{"formula": "ordered ZnSe0.5Te0.25S0.25", "sg": "Fmm2, No. 42", "xc": "r2SCAN", "lattice constant a [Å]": 8.076, "lattice constant b [Å]": 8.078, "lattice constant c [Å]": 11.39, "density [g/cm³]": 5.176, "mean distance to the nearest neighbour [Å]": 2.412}
{"formula": "BiInO3", "sg": "C2/m, No. 12", "xc": "PBEsol", "hole mass (harmonic mean over directions) [m_e]": 0.925}
{"formula": "NiSi2", "sg": "Fm-3m", "case": "+1.5% biaxial strain in the (001) plane", "xc": "MACE-MPA-0 (machine-learned potential)", "volume [Å³ per atom]": 13.6, "experimental value": "unstrained NiSi2 (Fm-3m): volume 13.17 Å³/atom (diffraction)"}
{"formula": "LiVO2", "sg": "I41/amd, No. 141", "case": "+2.4% uniaxial strain along [110]", "xc": "PBE", "volume [Å³ per atom]": 8.9}
{"formula": "L12 Pt3Fe", "sg": "Pm-3m", "xc": "PBEsol", "volume [Å³ per atom]": 14.3, "experimental value": "volume 14.42 Å³/atom (diffraction)"}
{"formula": "Au4In3Sn", "sg": "Pmm2, No. 25", "case": "-1.5% biaxial strain in the (010) plane", "xc": "PBE", "longest distance from Sn to its first shell of neighbours [Å]": 3.096}
{"formula": "AuBiS2", "sg": "P3m1", "xc": "r2SCAN", "density of states within about 0.2 eV of the Fermi level [states/eV per atom]": 0.247, "mean Fermi velocity [10⁵ m/s]": 5.245}
{"formula": "La2ScTiO6", "sg": "P4/mmm", "xc": "MACE-MPA-0 (machine-learned potential)", "lowest optical phonon at the zone centre (negative if imaginary) [cm⁻¹]": -114.0}
{"formula": "BaPbZr2O6", "sg": "P4/mmm, No. 123", "xc": "WC", "theoretical band gap [eV]": 3.22}
{"formula": "Bi2FeAlO6", "sg": "Pmm2, No. 25", "xc": "rev-vdW-DF2", "remark": "not the ground state", "volume [Å³ per atom]": 12.8}
{"formula": "Sb", "sg": "Pm-3m", "case": "started as Pm-3m", "xc": "PBE+D3(BJ)", "remark": "doubtful", "density of states within about 0.4 eV of the Fermi level [states/eV per atom]": 0.478, "energy relative to the R-3m structure [meV/atom]": -0.02}
{"formula": "TlO4Cl", "sg": "F-43m", "case": "+3% biaxial strain in the (001) plane, other dimensions held", "xc": "HSE06", "theoretical smallest direct gap [eV]": 6.165}
{"formula": "ferroelectric orthorhombic HfO2", "xc": "MACE-MPA-0 (machine-learned potential)", "shear modulus (Hill average) [GPa]": 104.6, "Young's modulus (Hill average) [GPa]": 268.7, "energy relative to the P42/nmc structure [meV/atom]": -22.08, "Poisson's ratio (Hill average)": 0.284, "longitudinal speed of sound in a polycrystal [km/s]": 5.787, "transverse speed of sound in a polycrystal [km/s]": 3.178, "experimental value": "HfO2 (P21/c): shear modulus 109.2 GPa (powder, sonic resonance at room temperature); HfO2 (phase not stated): Young's modulus 220 GPa, Poisson's ratio 0.2"}
{"formula": "CrSbS3", "case": "sheet, +1.2% biaxial strain in its plane", "xc": "PBEsol", "mean distance to the nearest neighbour [Å]": 2.397, "height between the outermost atoms [Å]": 6.128, "shortest distance from S to its first shell of neighbours [Å]": 2.207, "longest distance from S to its first shell of neighbours [Å]": 2.633}
{"formula": "MnCuCd2", "sg": "P4/mmm, No. 123", "xc": "PBE", "density [g/cm³]": 8.296, "mean distance to the nearest neighbour [Å]": 2.806, "lattice constant a [Å]": 3.076, "lattice constant c [Å]": 7.261, "mean distance from the Cd site to its 12 nearest neighbours [Å]": 2.915}
{"formula": "NaVO2", "sg": "R-3m", "xc": "PBEsol", "remark": "not the ground state", "largest spin moment on one atom [μB]": 1.785, "experimental value": "NaVO2 (C2/m): ordered moment 0.98 μB (powder, for V)"}